Calculated properties

Task: estimate the DFT-LDA result for rock-salt SrTe [Fm-3m] (-0.8% equibiaxial strain in (001)).
Answer: computed minimum direct band gap 2.145 eV
When unstrained SrTe (Fm-3m) is measured, the smallest direct gap is 3.6 eV (optical spectroscopy).

Q: What does GGA-PBEsol give for orthorhombic PbPt2Si [Pmc2_1] (in the Pt2GeSi lattice)?
A: The average nearest-neighbor distance ⟨dNN⟩ is 2.370 Å and the average nearest-neighbor distance at the 8-coordinate Pb site is 2.731 Å.

Q: What does PBE+D3(BJ) give for trigonal PtSn2Se6 [P-3m1] (+2.4% [11-20] uniaxial strain)?
A: The energy relative to the unstrained structure is 3.415 meV/atom and the applied uniaxial stress (σ > 0 for tension) is 2.026 GPa.

Task: estimate the r²SCAN result for rhombohedral Be4CdS3Se2 [R3m].
Answer: direction-averaged hole mass mh (harmonic mean) 0.690 m₀

Task: estimate the HSE06@PBE result for a 2D sheet of GeSb2Te4 (uniaxial strain εyy = -1%, y in-plane and ⊥ shortest lattice vector).
Answer: computed minimum direct band gap 0.810 eV

Q: What does GGA-PBE give for Na2TaNbO6 [R3] (-0.5% uniaxial strain along [0001]) (remark: doubtful)?
A: The direction-averaged hole mass mh (harmonic mean) is 3.579 m₀.

Task: estimate the GGA-PBE result for a 2D sheet of GaInSe2 (remark: doubtful).
Answer: valence band maximum below the vacuum level 5.84 eV

Task: estimate the GGA-PBEsol result for Re5FeSn2 [Amm2] (at 15 GPa).
Answer: lattice parameter a 4.438 Å, lattice parameter b 5.265 Å, unit-cell parameter c 10.07 Å, ρ 17.28 g/cc, average nearest-neighbor distance ⟨dNN⟩ 2.561 Å and average nearest-neighbor distance at the 12-coordinate Re site 2.755 Å

Q: What does GGA-PBEsol give for B2 LaMg?
A: The second-order elastic constant C44 is 39.34 GPa, the ν_VRH is 0.253, the longitudinal wave speed cL in a polycrystal is 3.801 km/s, the vt (polycrystal) is 2.186 km/s and the ΘD (elastic) is 232.9 K.

Q: What does GGA-PBE give for rhombohedral CrAlO3 [R3c]?
A: The ΔHf is -2.44 eV/atom.

Q: What does r²SCAN give for hexagonal Co6HfGe4Si2 [P-6m2] (+2% equibiaxial strain in (11-20), other strain components zero)?
A: The average nearest-neighbor distance ⟨dNN⟩ is 2.431 Å, the minimum distance from Si to its nearest neighbors is 2.393 Å and the longest Si bond length in the first coordination shell is 2.420 Å.

Task: estimate the r²SCAN result for HfSi5C6 [P3m1].
Answer: direction-averaged hole mass mh (harmonic mean) 0.776 m₀

Task: estimate the GGA-PBEsol result for HfPtSSe3 [P3m1].
Answer: near-Fermi-level density of states (DOS, window half-width ≈ 0.2 eV) 0.115 states/eV per atom

Q: What does HSE give for hexagonal Mg2STe [P6_3mc]?
A: The computed minimum direct band gap is 2.377 eV.

Task: estimate the GGA-PBEsol result for trigonal ZnCdSe2 [P3m1].
Answer: electron effective mass 0.07 m₀

Task: estimate the GFN1-xTB (tight binding) result for hexagonal Mo3WS8 [P-6m2] ([11-20] axis strained by +1.5%, remaining dimensions unchanged).
Answer: direction-averaged hole mass mh (harmonic mean) 0.996 m₀

Q: What does SevenNet-0 (machine-learned potential) give for cubic AuYNa2Cl6 [Fm-3m]?
A: The lowest Γ-point phonon frequency excluding acoustic modes (imaginary reported as negative) is -101.9 cm^-1.

Task: estimate the GGA-PBE result for a sheet of TaS2.
Answer: lowest Γ-point phonon frequency excluding acoustic modes (imaginary reported as negative) 218.2 cm^-1

Q: What does AM05 give for orthorhombic ZnMgO2 [Pmn2_1] (+0.8% equibiaxial strain in (001))?
A: The energy relative to the unstrained structure is 0.734 meV/atom and the ⟨σ∥⟩ (tension positive) is 1.228 GPa.

Task: estimate the SevenNet-l3i5 (machine-learned potential) result for orthorhombic In2Sc2YN5 [Cmmm].
Answer: vt (polycrystal) 3.906 km/s and ΘD (elastic) 551.8 K

Q: What does MACE-MPA-0 (machine-learned potential) give for orthorhombic MoNbN2 [Pmm2]?
A: The ΔHf is -0.68 eV/atom.

Task: estimate the GGA-PBEsol result for orthorhombic PtIr7 [Cmmm] (-2.4% equibiaxial strain in (010)).
Answer: near-Fermi-level density of states (DOS, window half-width ≈ 0.2 eV) 0.925 states/eV per atom, energy relative to the unstrained structure 35.24 meV/atom and ⟨σ∥⟩ (tension positive) -17.53 GPa

Task: estimate the MACE-MPA-0+D3(BJ) (machine-learned potential) result for LaYAl2O6 [P-3m1].
Answer: second-order elastic constant C44 117.4 GPa

Task: estimate the r²SCAN result for HT-clinoenstatite MgSiO3 (-3% equibiaxial strain in (001)) (remark: doubtful).
Answer: energy relative to the unstrained structure 12.67 meV/atom

Q: What does PET-OMAD-S+D3(BJ) (machine-learned potential) give for rhombohedral Ga2TeSe [R3m]?
A: The ΔHf is -0.36 eV/atom.

Task: estimate the r²SCAN result for cubic InK3Cl6 [Fm-3m] (3 GPa).
Answer: lattice parameter a 10.45 Å, ρ 2.590 g/cc, average nearest-neighbor distance ⟨dNN⟩ 2.739 Å, minimum distance from K to its nearest neighbors 2.762 Å, longest K bond length in the first coordination shell 3.697 Å and volume change -10.33 %

Task: estimate the PET-OMAD-S (machine-learned potential) result for NiAs-type RhTe.
Answer: average volume per atom 19.7 A^3/atom
Experimentally, it has a volume of 19.51 Å³/atom (diffraction).

Task: estimate the DFT-LDA result for rhombohedral AlGaAsSb [R3m].
Answer: lowest Γ-point phonon frequency excluding acoustic modes (imaginary reported as negative) 53.54 cm^-1

Q: What does PET-OMAD-S (machine-learned potential) give for rhombohedral Tl6AgAu [R-3m]?
A: The average volume per atom is 25.2 A^3/atom.

Q: What does r²SCAN give for monoclinic GeSi11 [C2] (+2.25% shear, axes [100] and [010])?
A: The electron effective mass is 0.35 m₀.

Task: estimate the SCAN result for Ir4Pd4GeSi7 [Pm] (+4.5% shear strain between [010] and [001]).
Answer: near-Fermi-level density of states (DOS, window half-width ≈ 0.4 eV) 0.217 states/eV per atom

Q: What does DFT-LDA give for tetragonal AlCuO2 [P4/mmm]?
A: The ΔHf is -1.54 eV/atom.